DFT results

SnCd4Se5 (I-4) by PET-OMAD-S (machine-learned potential) (remark: without LO-TO splitting) -> highest phonon wavenumber at q = 0 (without LO–TO splitting) 184 cm-1
AgPtW2 (Amm2) by DFT (PBEsol) (remark: without LO-TO splitting) -> highest phonon wavenumber at q = 0 (without LO–TO splitting) 213 cm-1
Cd2MgS3 (I-4m2), ε_[001] = +0.5%, uniaxial by DFT (r2SCAN) (remark: without LO-TO splitting) -> highest phonon wavenumber at q = 0 (without LO–TO splitting) 353 cm-1
Mg2TiAl (P4/mmm) by DFT (PBEsol) (remark: without LO-TO splitting) -> highest phonon wavenumber at q = 0 (without LO–TO splitting) 326 cm-1
B2 PdCu (Pm-3m), -0.5% biaxial strain in the (111) plane by DFT (PBEsol) (remark: without LO-TO splitting) -> highest phonon wavenumber at q = 0 (without LO–TO splitting) 229 cm-1
Ca2Ag3Au (R-3m) by DFT (PBEsol) (remark: without LO-TO splitting) -> highest phonon wavenumber at q = 0 (without LO–TO splitting) 205 cm-1
CSc6Sn2 (Fm-3m) by DFT (PBEsol) (remark: without LO-TO splitting) -> highest phonon wavenumber at q = 0 (without LO–TO splitting) 525 cm-1
AlO4W (C2/m), +2% biaxial strain parallel to (001), zero out-of-plane strain by PET-OMAD-S+D3(BJ) (machine-learned potential) (remark: without LO-TO splitting) -> highest phonon wavenumber at q = 0 (without LO–TO splitting) 834 cm-1
Ca3MgO4 (Cmmm), +0.8% uniaxial strain along [001] by DFT (PBEsol) (remark: without LO-TO splitting) -> highest phonon wavenumber at q = 0 (without LO–TO splitting) 519 cm-1
NiTi2 (I4/mcm) by hybrid DFT (HSE06) (remark: without LO-TO splitting) -> highest phonon wavenumber at q = 0 (without LO–TO splitting) 282 cm-1
Cu2P2Ti (P-3m1) by DFT (PBEsol) (remark: without LO-TO splitting) -> highest phonon wavenumber at q = 0 (without LO–TO splitting) 353 cm-1
GaO2SY (P4mm) by SevenNet-0 (machine-learned potential) (remark: without LO-TO splitting) -> highest phonon wavenumber at q = 0 (without LO–TO splitting) 520 cm-1
AgH6RhSr (F-43m) by DFT (PBEsol) (remark: without LO-TO splitting) -> highest phonon wavenumber at q = 0 (without LO–TO splitting) 1884 cm-1
Cd3MgSeTe3 (R3m), +2.4% [11-20]/[0001] shear strain by PET-OMat-S (machine-learned potential) (remark: without LO-TO splitting) -> highest phonon wavenumber at q = 0 (without LO–TO splitting) 245 cm-1
GaLaZn3 (I4mm) by hybrid DFT (HSE06) (remark: without LO-TO splitting) -> highest phonon wavenumber at q = 0 (without LO–TO splitting) 208 cm-1
GeP (P-3m1) by r2SCAN+rVV10 (remark: without LO-TO splitting) -> highest phonon wavenumber at q = 0 (without LO–TO splitting) 378 cm-1; vs measured: GeP (C2/m): highest zone-centre phonon 375 cm⁻¹ (single crystal, polarised Raman)